Computed values

formula & symmetry & system & method & remark & result & measured \\
\hline
β-BeO & - & (001) surface, 9.4 Å film & RPBE+D3 & - & valence band maximum below the vacuum level 6.53 eV & - \\
Al₂S₃ & R3̄c & neutral vacant S site, 40-atom cell, S-rich & DFT (PBEsol) & - & formation energy 3.86 eV & - \\
CoZnOS & P3m1 & (112̄0) surface, 6.9 Å film & DFT (PBEsol) & - & E_vac − E_CBM 5.05 eV & - \\
Mg2CdZn3O6 & Cm & - & SevenNet-l3i5 (machine-learned potential) & - & transverse wave speed c_T in a polycrystalline solid 2.747 km/s; Debye temperature from elastic wave velocities 391.4 K & - \\
Ru₂RhNiAl₄ & R3̄m & neutral Ru-on-Rh antisite, 32-atom cell & DFT (PBE) & - & mean radial displacement of the defect's first coordination shell (positive outward) -0.021 Å; largest host-atom relaxation distance 0.021 Å & - \\
Al₄P₂AsSb & Pm & As-site Se, 1 in 4 & HSE06+D3(BJ) & - & computed largest energy gap near the Fermi level 1.052 eV; computed energy gap between occupied and unoccupied states 0.000 eV & - \\
AlGaN₂ & Pca2₁ & (100) surface, 5.5 Å film & DFT (PBEsol) & doubtful: it includes the strain energy of another functional's geometry & specific surface energy 1.86 J m⁻² & - \\
AlVC₂ & P6₃mc & - & PET-OMat-S (machine-learned potential) & - & formation energy per atom 0.12 eV per atom & - \\
InGaSSe & R3m & - & PBE+D3(BJ) & - & m_e* 0.12 mₑ & - \\
ZrTiO4 & I-4m2 & - & DFT (PBEsol) & - & formation energy per atom -3.29 eV per atom & ZrTiO4 (Pbcn): formation enthalpy = -2024.1 kJ/mol (298 K) \\
zinc blende InSb & - & (110) surface, 11.7 Å film & DFT (PBE) & - & average nearest-neighbor distance ⟨d_NN⟩ 2.859 Å; slab thickness between the outermost nuclei 9.925 Å; closest atom–atom distance 2.840 Å & - \\
NaScPd₂ & P4/mmm & (110) surface, 6.8 Å film & DFT (PBE) & doubtful & density of electronic states g(E) within roughly 0.2 eV on either side of the Fermi level 0.569 states/eV per atom & - \\
InGa₂AlO₆ & R3 & In-site Zn, 1 in 4 & DFT (PBE) & - & total spin magnetic moment of the cell 0.990 Bohr magnetons; largest on-site spin moment 0.077 Bohr magnetons & - \\
β1-NiZn & P4/mmm & (110) surface, 9.4 Å film & DFT-LDA & - & work function φ 4.27 eV & - \\
rock-salt AlAs & Fm-3m & (001) surface, 13.3 Å film & DFT (PBE) & - & density of electronic states g(E) within roughly 0.2 eV on either side of the Fermi level 0.414 states/eV per atom & - \\
beta-cristobalite SiO₂ & I4̄2d & - & SevenNet-0 (machine-learned potential) & - & volume per atom 15.7 Å³/atom & SiO2 (P3221): volume = 12.56 Å³/atom (298 K, diffraction) \\
Ge₄SSe₃ & - & S-site I in a sheet, 1 in 4 & DFT (PBE) & doubtful: the moment doesn't fit the electron count, so bands are partly filled on this k-mesh & total spin magnetic moment of the cell 0.500 Bohr magnetons; largest on-site spin moment 0.072 Bohr magnetons & - \\
MnGe & P2₁3 & (001) surface, 6.9 Å film & RPBE & doubtful: it includes the strain energy of another functional's geometry & specific surface energy 0.89 J m⁻² & - \\
CoNi & Pmmn & - & DFT (PBEsol) & - & net spin moment 1.19 Bohr magnetons per atom & CoNi (Fm-3m): saturation moment per atom = 1.2 μB (extrapolated to 0 K and infinite field, magnetic induction) \\
hcp Zn & P6₃/mmc & (112̄0) surface, 9.2 Å film & PBE+D4 & - & work function φ 4.20 eV & Zn (P63/mmc): work function = 4.3 eV (value at 0 K) \\
GaAl₄P₅ & I4̄ & (100) surface, 17.4 Å film & DFT (PBE) & - & valence band maximum below the vacuum level 5.58 eV & - \\
Zr₃TiSe₈ & Pmm2 & isolated sheet, 1 layer & vdW-DF-C09 & doubtful & E_vac − E_CBM 5.45 eV & - \\
CsCNS & Pnma & (100) surface, 4.0 Å film & DFT (PBEsol) & - & valence band maximum below the vacuum level 5.88 eV & - \\
LiScO₂ & P4₁2₁2 & (001) surface, 9.9 Å film & DFT (PBEsol) & - & valence band maximum below the vacuum level 5.06 eV & - \\
TaNb₃N₄ & Imm2 & (100) surface, 4.4 Å film & DFT (PBEsol) & - & work function φ 4.07 eV & - \\
α-PbF₂ & - & (010) surface, 5.8 Å film & r2SCAN meta-GGA & - & computed electronic band gap 4.88 eV & bulk PbF2 (Fm-3m): band gap = 5.84 eV (298 K, reflectance) \\
Li3OCl & Pm-3m & F substituting for O, 1 in 8 & HSE06 hybrid DFT & doubtful & total spin magnetic moment of the cell 0.000 Bohr magnetons; largest on-site spin moment 0.000 Bohr magnetons & - \\
Ga₄TaNb₃O₁₆ & I4̄2m & - & r2SCAN meta-GGA & - & m_e* 0.58 mₑ & - \\
Cd₂ZnS₂Se & Imm2 & - & HSE06@PBE & - & computed electronic band gap 2.10 eV & - \\
1T-PtSe₂ & - & Se-site Sb, under -2% of biaxial strain in the (0001) plane, 1 in 18 & DFT-LDA & doubtful: the average over energy may be far from the value at the Fermi level itself, and can even change the other way & density of electronic states g(E) within roughly 0.4 eV on either side of the Fermi level 0.268 states/eV per atom & - \\
rock salt ZnO & Fm3̄m & O-site N, 1 in 16 & DFT (PBE) & - & unit cell dimension a 4.330 Å; average bond length at the dopant site (6 nearest neighbors) 2.124 Å; relative change in volume per atom 0.043 % & - \\
W₂Mo₂Se₆TeS & - & isolated sheet & DFT (PBEsol) & - & alloy formation energy referenced to the corresponding WMoSe₃Te and WMoSe₃S sheets -2.821 meV atom⁻¹ & - \\